Computed values

- orthorhombic CrCl2 (space group Pnnm): revPBE+D3 (remark: D3 may have made this false) formation energy per atom -1.12 eV/atom [experiment: formation enthalpy = -395.4 kJ/mol, or -1.366 eV/atom (orthorhombic, 298 K)]
- monoclinic Ba2V2Te2O11 (space group P21/m): LAK volume per atom 16.7 A^3/atom [experiment: volume = 16.18 Å³/atom (293 K, diffraction)]
- orthorhombic Pd2Al (space group Pnma): r2SCAN meta-GGA formation energy per atom -0.83 eV/atom
- thiospinel CuV2S4: OFR2 cell length a 9.765 Å [experiment: a = 9.824 Å (spinel)]
- orthorhombic AlOCl (space group Pmmn): PBE+D3 formation energy per atom -2.44 eV/atom [experiment: formation enthalpy = -794.8 kJ/mol (powder, 298 K, solution calorimetry)]
- monoclinic Tl2TeI6 (space group P21/c), after r2SCAN+rVV10 structural relaxation: G0W0@PBE computed VBM–CBM gap 2.31 eV [experiment: optical gap = 1.47 eV (optical)]
- AuCu3-type YbIn3: revPBE formation energy per atom -0.33 eV/atom
- Ba3Bi2TeO9 (space group P-3c1): LAK formation energy per atom -2.11 eV/atom